LiVN2 (space group I-42d) was studied in HSE06, where its calculated least direct gap equals 2.70 eV. Be2PtSe3 (space group P-4m2) was studied in HSE06, where its calculated least direct gap equals 2.08 eV. molybdic oxide (space group Cmcm) was studied in r2SCAN+rVV10, where its calculated least direct gap equals 1.87 eV. Measurements on MoO3 (orthorhombic alpha-MoO3, Pnma) find a smallest direct gap of 3.2 eV (nanostructure, diffuse reflectance spectroscopy). Within HSE06, lead bromide chloride (space group Pnma) is found to have a calculated least direct gap of 4.55 eV. Within HSE06, Cs2LiGaF6 (space group R3m) is found to have a calculated least direct gap of 8.31 eV. NbS2I2 (space group C2/m) was studied in HSE06, where its calculated least direct gap equals 2.30 eV. Within HSE06, LiBePdBr5 (space group Pm) is found to have a calculated least direct gap of 2.51 eV. KLiCdO2 (space group P21/c) was studied in HSE06, where its calculated least direct gap equals 2.94 eV. Within HSE06, HfPdGe (space group F-43m) is found to have a calculated least direct gap of 2.03 eV. Within PBE0, NaCON (space group R-3c) is found to have a calculated least direct gap of 7.20 eV and a density of 2.47 g/cm³. Experiment gives it an optical gap of 5.06 eV (powder, UV/Vis absorption edge). Within HSE06, NaPS3 (space group R3c) is found to have a calculated least direct gap of 3.27 eV. TlIn3I4 (space group Pm) was studied in HSE06, where its calculated least direct gap equals 1.82 eV. Within HSE06, YBiMoO6 (space group Pca21) is found to have a calculated least direct gap of 3.67 eV and a calculated band gap with spin-orbit coupling of 3.56 eV. Within HSE06, Li4CuCl5 (space group P63mc) is found to have a calculated least direct gap of 3.79 eV. Within HSE06, BeAl2S4 (space group I-4) is found to have a calculated least direct gap of 3.96 eV. Li2BeH4 (space group Pmn21) was studied in HSE06, where its calculated least direct gap equals 6.05 eV. Within HSE06, Ba3PbS4 (space group I4/mmm) is found to have a calculated least direct gap of 2.61 eV. Within HSE06, GaSnBr3 (space group R-3) is found to have a calculated least direct gap of 2.47 eV. Within HSE06, AgYS2 (space group Fd-3m) is found to have a calculated least direct gap of 3.32 eV. Within r2SCAN, LuYSc2O6 (space group Pmn21) is found to have a calculated least direct gap of 5.14 eV. Within HSE06, Ag2SrSiS4 (space group I-42m) is found to have a calculated least direct gap of 2.40 eV. Within HSE06+D3, Li3(NH2)2Br (space group Immm) is found to have a calculated least direct gap of 4.74 eV and a density of 2.09 g/cm³. Within HSE06, rubidium hexafluorobismuthate (space group R-3) is found to have a calculated least direct gap of 5.43 eV. Within rev-vdW-DF2, LiOH·H2O (space group Pma2) is found to have a calculated least direct gap of 5.17 eV. Within HSE06, BiI2Br (space group C2/m) is found to have a calculated least direct gap of 2.48 eV. GaHF2 (space group I4mm) was studied in HSE06+D3, where its calculated least direct gap equals 6.14 eV, its density equals 3.16 g/cm³ and its energy above competing phases equals 131 meV/atom. K2NbO3(OH) (space group Pc) was studied in HSE06, where its calculated least direct gap equals 4.25 eV. Within r2SCAN, potassium trifluorostannate(II) (space group R3c) is found to have a calculated least direct gap of 4.60 eV. Na2PdO3 (space group C2/m) was studied in HSE06, where its calculated least direct gap equals 2.97 eV. Zn2H4C(CO3)2 (space group Cm) was studied in r2SCAN, where its calculated least direct gap equals 4.53 eV. Hg2AlPSe2 (space group Cc) was studied in HSE06, where its calculated least direct gap equals 1.27 eV and its density equals 6.63 g/cm³. Within r2SCAN+rVV10, zinc phosphorus triselenide (space group C2/m) is found to have a calculated least direct gap of 1.97 eV.